Simulation summary

VASP (PBEsol with hybrid band edges) gives a solid solution of 40 mol% AlSb in GaSb, Ge-doped at a level of 10^19.33 cm⁻³, grown under hydrogen (10^−3 bar, 450 °C, anion share 0) and thermally annealed at 350 °C (remark: in holes, at the solubility limit) a log₁₀ of the upper limit on doping in cm⁻³ of 19.51.
r²SCAN+rVV10 gives SnP<sub>2</sub>O<sub>6</sub> (No. 5) a formation energy of -2.15 eV per atom.
r²SCAN+rVV10 predicts that wurtzite-derived BeSiN<sub>2</sub> has an atomic volume of 8.3 Å³ per atom. In experiments on it, the volume is 8.36 Å³/atom (diffraction).
HSE (33% exact exchange) defect energies in mass action gives SnS doped to 10^19 cm⁻³ with lithium, grown at 400 °C in 10^−2.5 bar of hydrogen with the anion chemical potential a fraction 1 of the way from the anion-poor to the anion-rich limit, and subsequently annealed at 275 °C (remark: hydrogen from H2 or its compound with the anion, whichever gives it the lower chemical potential) a log10 of the free hole concentration p in cm⁻³ of 19.04, a log10 of the compensating charge density in cm⁻³ of 13.19, a decimal logarithm of the solubility in atoms per cubic centimetre of 19.68 and a μ − μ<sub>sat</sub> of -0.191 eV.
the study of a defect in DD-RSH-CAM (on r²SCAN's structures) gives the point defect V<sub>O</sub> in Li<sub>2</sub>BaO<sub>2</sub> (lithium barium oxide) (No. 62) an anion vacancy donor level below the conduction band minimum (DD-RSH-CAM) of 1.39 eV and a min(E<sub>T</sub> − E<sub>V</sub>, E<sub>C</sub> − E<sub>T</sub>) for the deepest defect level in DD-RSH-CAM of 2.58 eV.
r2SCAN meta-GGA predicts that IrGaSn intermetallic (No. 166) has a mass per unit volume of 10.92 g/cm3, an energy relative to competing phases of 86 meV atom⁻¹, an atomisation energy per atom of 4.72 eV per atom and a total density of states (TDOS) at E<sub>F</sub> of 0.49 per eV per atom.
r²SCAN+rVV10 predicts that BaAuBi intermetallic (No. 187) has a mass per unit volume of 9.23 g/cm3, an energy relative to competing phases of 27 meV atom⁻¹, an atomisation energy per atom of 3.75 eV per atom and a total density of states (TDOS) at E<sub>F</sub> of 0.09 per eV per atom.
r²SCAN+rVV10 predicts that LaPdBi (P4/nmm) has a formation energy of -0.98 eV per atom.